DFT results

Crystal  Symmetry  System  measured  Theory  Remark  Result
rhombohedral Br2 Mg1 Sr1  R-3m, no. 166  -  -  MACE-MPA-0 (machine-learned potential)  -  formation energy -1.38 eV/atom
tetragonal ordered Mg0.25Cd0.75O  I4/mmm, no. 139  -  -  HSE  -  computed band gap 1.26 eV
tetragonal Ir1 Mg1 Sc2  P4/mmm, no. 123  -  -  HSE  -  formation energy -0.67 eV/atom
BeCd3S4  I-42m  -  -  PET-OMAD-S (machine-learned potential)  -  formation energy -0.73 eV/atom
trigonal Co3 Fe2 Ge1  P-3m1, no. 164  -  -  r²SCAN  without LO-TO splitting  highest zone-center phonon 269 cm-1
cubic B1 N1  F-43m, no. 216  uniaxial strain ε = -1% along [001]  unstrained B1 N1 (F-43m): volume = 5.91 Å³/atom (diffraction)  r²SCAN  -  volume 5.8 Å³/atom
Y2ZnPd3  R-3m  -  -  r²SCAN  -  computed band gap 0.00 eV
orthorhombic B2 Co1 Mn3  Fmm2, no. 42  -  -  r2SCAN+rVV10  -  volume 9.1 Å³/atom
YSc3C2Te2  P3m1  -  -  SevenNet-0 (machine-learned potential)  -  formation energy -0.93 eV/atom
orthorhombic Ge2 Hf1 O8 Sn1  Cmm2, no. 35  -  -  PET-MAD-S 1.6 (machine-learned potential)  -  shear modulus (Hill average) 119.3 GPa; Young's modulus (Hill average) 303.9 GPa; Poisson's ratio (Hill average) 0.273; longitudinal speed of sound in a polycrystal 7.228 km/s; transverse speed of sound in a polycrystal 4.037 km/s; elastic Debye temperature 605.7 K
monoclinic ordered Mg0.25Zn0.25Cd0.5Te  Pm, no. 6  -  -  r²SCAN  -  volume 33.1 Å³/atom
orthorhombic Pb1 Ta5  Cmmm, no. 65  -  -  GGA-PBEsol  -  volume 18.4 Å³/atom
orthorhombic Cu1 Mn3 Ni4  Fmm2, no. 42  -  -  AM05  doubtful: it includes the strain energy of another functional's geometry  energy of mixing from NiCu and NiMn in the Pmmn structure 150.2 meV/atom
trigonal ordered Ba0.5Ca0.5AuBi  P-3m1, no. 164  -  -  HSE  -  formation energy -0.82 eV/atom
W3VCN  Imm2  +1.5% biaxial strain in the (010) plane  -  r2SCAN-L  -  density of states within about 0.2 eV of the Fermi level 0.412 states/eV per atom
hexagonal C1 N2 Ni1  P-6m2, no. 187  pressure: 4 GPa  -  GGA-PBEsol  -  highest zone-centre vibration of the computed cell 1965 cm⁻¹; largest spin moment on one atom 0.000 μB
monoclinic Co1 Nb10 Rh1  C2/m, no. 12  (100)-plane biaxial strain: +3%, cell clamped out of plane  -  PET-OMat-S (machine-learned potential)  -  energy relative to the unstrained cell 36.92 meV/atom; mean in-plane stress, positive in tension 10.72 GPa
cubic Li2 O6 Te1 Ti1  Fm-3m, no. 225  -  -  GGA-PBEsol  -  volume 11.2 Å³/atom
rhombohedral Ag3 Cu1 S2  R-3m, no. 166  -  Ag3 Cu1 S2 (I41/amd): volume = 18.41 Å³/atom (diffraction)  r²SCAN  -  volume 24.2 Å³/atom
PbAg2SiSTe3  Cm  -  -  r2SCAN+rVV10  -  formation energy -0.24 eV/atom
orthorhombic Pd2 Sc2 Zn1  Immm, no. 71  -  -  MACE-MPA-0 (machine-learned potential)  -  volume 18.5 Å³/atom
monoclinic As1 S2 Sb2  C2/m, no. 12  pressure: 1 GPa  As1 S2 Sb2 (C2/m) at ambient pressure: volume = 24.04 Å³/atom (diffraction)  LDA  -  volume 22.4 Å³/atom
orthorhombic Ge6 Pd1 Pt1 Sr2  Amm2, no. 38  -  -  BEEF-vdW  -  computed band gap 0.00 eV
triclinic ordered AgAlSeTe0.5S0.5  P1, no. 1  -  -  rev-vdW-DF2  -  electron effective mass 0.15 m_e
triclinic B1 Ba1 O3  P1, no. 1  -  -  MACE-MPA-0 (machine-learned potential)  -  volume 16.6 Å³/atom
rhombohedral Al1 Ba2 Si1  R3m, no. 160  -  -  HISS  without LO-TO splitting  highest zone-center phonon 420 cm-1
In2Pd3Zn  P4/mmm  -  -  GGA-PBEsol  -  lowest optical phonon at the zone centre (negative if imaginary) 74.29 cm⁻¹; resistivity from phonons at 300 K (in the basal plane) 11.12 μΩ cm; resistivity from phonons at 300 K (along c) 11.94 μΩ cm; electron-phonon coupling constant λ 0.503; electrons' mean free path at 300 K 10.53 nm
tetragonal Mn3 V2  I4/mmm, no. 139  -  -  GGA-PBEsol  -  bulk modulus 270 GPa
CuAl2-type Ta2Ni  -  (001) in-plane biaxial strain of +3%  -  PET-MAD-S 1.6 (machine-learned potential)  without LO-TO splitting  highest zone-center phonon 327 cm-1
rhombohedral Sb2 Se2 Te1  R-3m, no. 166  uniaxial strain ε = -2% along [11-20]  -  PET-OMat-S+D3(BJ) (machine-learned potential)  without LO-TO splitting  highest zone-center phonon 182 cm-1
orthorhombic Co1 Hf1 Zn1  Cmcm, no. 63  uniaxial strain ε = +0.75% along [100]  -  SevenNet-l3i5 (machine-learned potential)  -  energy relative to the unstrained cell 0.325 meV/atom; uniaxial stress, positive in tension 0.919 GPa
rhombohedral Ge3 Pb1  R-3m, no. 166  with the lattice vectors of SnGe3  -  r²SCAN  -  density of states within about 0.2 eV of the Fermi level 0.089 states/eV per atom